Simulation summary

## tetragonal Hg2Cd3SeS4 [I-4m2]
r2SCAN+rVV10 results
volume: 25.9 Å³/atom

## Ba2NbO3N [Cmcm]
DFT (r2SCAN) results
volume: 16.3 Å³/atom

## orthorhombic YAlTiO5 [Pbam]
DFT (r2SCAN) results
volume: 10.9 Å³/atom

## BaAgF6 [R-3m]
DFT (r2SCAN) results
volume: 14.8 Å³/atom

## triclinic Al9CrO12(BO3)2 [P1]
r2SCAN+U results
volume: 11.1 Å³/atom

## CaBi2O6 [P42/mnm]
DFT (r2SCAN) results
volume: 14.1 Å³/atom

## orthorhombic FeNbTe2 [Pmna]
r2SCAN+rVV10 results
volume: 23.6 Å³/atom
measured: volume 22.38 Å³/atom (diffraction)

## Li2TiF6 [P42/mnm]
DFT (r2SCAN) results
volume: 10.5 Å³/atom
measured: volume 10.64 Å³/atom (diffraction)

## double perovskite Tb2NiMnO6
r2SCAN+U results
volume: 10.9 Å³/atom

## tetragonal Hg2GeSiAs4 [I-4]
r2SCAN+rVV10 results
volume: 24.4 Å³/atom

## CsSbO(OH)4 [P-1]
DFT (r2SCAN) results
volume: 12.5 Å³/atom

## monoclinic Y2ZnMnO6 [P2_1/c]
r2SCAN+U results
volume: 11.0 Å³/atom

## tetragonal Hg2SnGeAs4 [I-4]
r2SCAN+rVV10 results
volume: 26.5 Å³/atom

## tetragonal Li2La2Ti3O10 [I4/mmm]
DFT (r2SCAN) results
volume: 11.5 Å³/atom

## monoclinic K2Sb(CO3)(PO4) [P2_1/m]
DFT (r2SCAN) results
volume: 17.3 Å³/atom

## trigonal Mn2TiO6 [P-31m]
r2SCAN+U results
volume: 9.5 Å³/atom

## monoclinic Cr2TiTe4 [C2/m]
r2SCAN+rVV10 results
volume: 24.9 Å³/atom

## rhombohedral As2TeSe2 [R3m]
r2SCAN+rVV10 results
volume: 24.7 Å³/atom

## TlYTe2 [R-3m]
r2SCAN+rVV10 results
volume: 34.1 Å³/atom

## orthorhombic SnGe3O8 [Immm]
DFT (r2SCAN) results
volume: 10.0 Å³/atom

## cubic MgCd3O4 [P-43m]
DFT (r2SCAN) results
volume: 15.1 Å³/atom

## orthorhombic Gd7LuO12 [I2_12_12_1]
DFT (r2SCAN) results
volume: 15.5 Å³/atom

## tetragonal BaPdF4 [I4/mcm]
DFT (r2SCAN) results
volume: 17.3 Å³/atom

## AgAuIn2O4 [P-6m2]
DFT (r2SCAN) results
volume: 14.8 Å³/atom

## monoclinic AgHfO(AsO4) [C2/c]
DFT (r2SCAN) results
volume: 13.8 Å³/atom

## Zn2CoTeO6 [C2/c]
r2SCAN+U results
volume: 11.5 Å³/atom

## monoclinic Na4ReN3 [Cc]
DFT (r2SCAN) results
volume: 16.3 Å³/atom

## monoclinic Pd2F5 [C2/c]
DFT (r2SCAN) results
volume: 13.2 Å³/atom

## monoclinic BaPd(SO4)2 [C2/m]
DFT (r2SCAN) results
volume: 15.7 Å³/atom

## cubic SiAs4Se8 [F-43m]
r2SCAN+rVV10 results
volume: 25.0 Å³/atom

## hexagonal TiV4S8 [P6_3/mmc]
DFT (r2SCAN) results
volume: 16.6 Å³/atom

## monoclinic LuBiO4 [P2/c]
DFT (r2SCAN) results
volume: 12.6 Å³/atom